We ran r2SCAN meta-GGA on Mg4N2Se (space group Cmcm) and found that its calculated band-gap energy is 1.54 eV.
When CaGa₂As₂O₇ (space group R32) is calculated with DFT (PBEsol), the calculated band-gap energy is 3.83 eV.
We ran r2SCAN meta-GGA on Ni4CdSb (space group C2/m) and found that its calculated band-gap energy is 0.00 eV.
We ran DFT (PBEsol) on HfZrPb (space group P4/nmm) and found that its calculated band-gap energy is 0.00 eV.
When SrCdOTe (space group Cmc2₁) is calculated with r2SCAN meta-GGA, the calculated band-gap energy is 1.80 eV.
We ran HSEsol+SOC on GeSe (space group R3̄m) (cell parameters taken from GeTe) and found that its calculated band-gap energy is 0.61 eV. Experimentally, unstrained GeSe (Pnma) has a band gap of 1.13 eV (single crystal, room-temperature absorption).
When LaGaTe₂ (space group Pmc2₁) is calculated with r2SCAN meta-GGA, the calculated band-gap energy is 1.04 eV.
When Li₂MgI₄ (space group Cmmm) (cell parameters taken from Li₂CdI₄) is calculated with HISS+SOC, the calculated band-gap energy is 4.44 eV.
When rock-salt ScN ((110) plane strained biaxially by -3%) is calculated with HSE06 hybrid DFT, the calculated band-gap energy is 0.63 eV. When unstrained ScN (rock salt, Fm-3m) is measured, the band gap is 1.2 eV (ARPES).
We ran HSE06 hybrid DFT on K₃PS₄ (space group I4̄3m) and found that its calculated band-gap energy is 3.89 eV.
When ScPdCu₄ (space group F4̄3m) is calculated with HSEsol, the calculated band-gap energy is 0.00 eV.
When AlN (space group R3m) (+1.6% uniaxial deformation along [0001]) is calculated with PBEsol+D3(BJ), the calculated band-gap energy is 3.69 eV. When unstrained AlN (phase not stated) is measured, the band gap is 6.2 eV (298 K, second group's measurement, ±0.1 eV, optical absorption).
When WTiSe₃Te (space group P3m1) ((0001) plane strained biaxially by -1.5%) is calculated with optB88-vdW, the calculated band-gap energy is 0.00 eV.
We ran B3PW91 on K₂BaO₂ (space group P3̄m1) and found that its calculated band-gap energy is 3.78 eV.
When zircon-type HfSiO₄ ((001) plane strained biaxially by +3%) is calculated with DSH, the calculated band-gap energy is 8.46 eV. As measured, unstrained HfSiO4 (amorphous) has a band gap of 6.0 eV.
When C₉Si (space group R3m) is calculated with M06-SX, the calculated band-gap energy is 2.07 eV.
When CaScLi2Ga2 (space group P-3m1) is calculated with HISS, the calculated band-gap energy is 0.00 eV.
When GaAl₂B₂N₅ (space group Cm) is calculated with r2SCAN+D3(BJ)-ATM, the calculated band-gap energy is 3.61 eV.
When wolframite-type GaNbO₄ is calculated with M06, the calculated band-gap energy is 5.52 eV.
We ran HSE06 hybrid DFT on Mg₂NH (space group R3̄m) and found that its calculated band-gap energy is 3.21 eV.
We ran LDA (VWN) on NiCu3In2 (space group P-3m1) (+1.2% biaxial strain in the (10-10) plane) and found that its calculated band-gap energy is 0.00 eV.
When CdZnSSe (space group R3m) is calculated with r2SCANh, the calculated band-gap energy is 1.85 eV. As measured, Cd0.5Zn0.5S0.5Se0.5 (wurtzite, P63mc) has a band gap of 2.45 eV (film, 300 K, optical transmission).
When K₃ScCl₆ (space group R3̄) (+0.8% uniaxial deformation along [0001]) is calculated with HSE12, the calculated band-gap energy is 6.37 eV.
We ran HSE06 hybrid DFT on BaZrO₃ (space group I4/mcm) ((001) biaxial strain, ε_∥ = +3%, ε_⊥ = 0) and found that its calculated band-gap energy is 4.53 eV. When unstrained BaZrO3 (perovskite, Pm-3m) is measured, the band gap is 5.0 eV (powder, optical spectroscopy).
We ran HISS on In5N2PAs2 (space group R3m) and found that its calculated band-gap energy is 0.00 eV.
When In3AlP2As2 (space group Cm) is calculated with HSE06 hybrid DFT, the calculated band-gap energy is 1.32 eV.
We ran DD-RSH-CAM on AlBN2 (space group P-4m2) (at 2.5 GPa) and found that its calculated band-gap energy is 5.25 eV.
When FeHfSb2 (space group P-3m1) is calculated with PBEsol+DMFT, the calculated band-gap energy is 0.00 eV.
When Sn₅Ge₄Pb₃ (space group Cm) is calculated with HSE06 hybrid DFT, the calculated band-gap energy is 0.00 eV.
When Ba₂SrRuO₆ (space group I4/m) ((001) plane strained biaxially by -0.5%) is calculated with HSE06 hybrid DFT (remark: not the ground state; doubtful), the calculated band-gap energy is 0.70 eV.
When HfSi₄C₅ (space group P3m1) is calculated with HSE06 hybrid DFT, the calculated band-gap energy is 1.83 eV.
We ran optB86b-vdW on Mg₂In₂O₅ (space group R3m) (+3% uniaxial deformation along [0001]) and found that its calculated band-gap energy is 1.53 eV.